Simulation summary

Formula	Symmetry	Case	Theory	Remark	Result	experiment
Sc10Ge3Si3	P-62m	-	MACE-MPA-0 (machine-learned potential)	-	atomic volume 20 Å³ per atom	-
Fe7Co4Ni3	No. 123	-	PBE	-	magnetic moment 2.0 Bohr magnetons per atom	-
RbO4I	No. 216	-	PBE+D3	-	computed Eg^dir 2.276 eV	-
InGa5N6	No. 8	+1% [100] uniaxial strain	PBE0@PBE	-	computed Eg^dir 3.039 eV	-
GeS2	P42/mnm	-	LAK	-	computed VBM–CBM gap 0.0 eV	GeS2 (phase not stated): band gap 3.4 eV
SrCa3F8	No. 221	+2% [111] uniaxial strain	PBEsol	-	computed VBM–CBM gap 7.0 eV	-
Ga4Sb3N	No. 215	-	PET-OMat-S (machine-learned potential)	-	atomic volume 24 Å³ per atom	-
PbZrBr6	-	2D form, in-plane εxx = εyy = +3%	r2SCAN	-	computed VBM–CBM gap 3.2 eV	-
NaInS2	Pna21	-	r2SCAN	-	ε(0) 7	-
LaPtNiSi2	No. 107	-	revPBE	-	density of states within about 0.2 eV of the Fermi energy 0.461 states/eV per atom	-
TiMo3N4	No. 187	-	MACE-MPA-0 (machine-learned potential)	-	lowest optical phonon frequency at Γ (imaginary shown as negative) 93.58 cm-1	-
Ge8SiC	Imm2	-	GFN1-xTB (tight binding)	-	density of states within about 0.2 eV of the Fermi energy 0.057 states/eV per atom	-
Sc2Se2Te	No. 160	-	PBE+D2	doubtful: the gap is so narrow that the bands may be inverted	hole effective mass (harmonic mean over directions) 0.388 m0	-
Al5BN6	No. 156	at p = 5 GPa	PBEsol	-	atomic volume 10 Å³ per atom	-
Hf3ZrSe8	-	2D form, in-plane εxx = εyy = +2.25%	PBE0@PBE	-	electron affinity χ 4.3 eV	-
TiNbCu4	No. 38	under biaxial strain of +1% in the (001) plane	PBEsol	-	density of states within about 0.2 eV of the Fermi energy 0.640 states/eV per atom; ΔE vs. the undeformed cell 1.466 meV atom⁻¹; average in-plane stress (tensile positive) 1.904 GPa	-
CrFeAs2	P-3m1	-	LDA	doubtful: the run may have ended in a false, metastable or unconverged electronic or spin state	magnetic moment 0.0 Bohr magnetons per atom	-
RuCoNi	C2/m	-	MACE-MPA-0 (machine-learned potential)	-	atomic volume 12 Å³ per atom	-
TiNbI8	No. 5	-	MACE-MPA-0+D3(BJ) (machine-learned potential)	-	bulk modulus K 13 GPa	-
rock-salt YAs	Fm-3m	on the lattice of YP	rev-vdW-DF2	-	density of states within about 0.2 eV of the Fermi energy 0.114 states/eV per atom; VRH shear modulus G 62.97 GPa; Hill-averaged Young's modulus 158.2 GPa; elastic stiffness constant C11 267.0 GPa; elastic stiffness constant C12 28.48 GPa; elastic stiffness constant C44 39.86 GPa	-
W4S3Se5	No. 156	under biaxial strain of +2% in the (0001) plane	PBE+D3(BJ)	-	ΔE vs. the undeformed cell 11.36 meV atom⁻¹; average in-plane stress (tensile positive) 4.828 GPa	-
Fe2Pt3Pd3	No. 99	under biaxial strain of +2.4% in the (001) plane	EAM (force field)	-	atomic volume 14 Å³ per atom	-
rock-salt TiN	Fm-3m	+3.6% biaxial strain in the (001) plane	PBE	-	atomic volume 10 Å³ per atom	unstrained TiN (Fm-3m): volume 9.51 Å³/atom (diffraction)
Co3Pt2Ni3	No. 6	+3% [010] uniaxial strain	EAM (force field)	-	atomic volume 12 Å³ per atom	-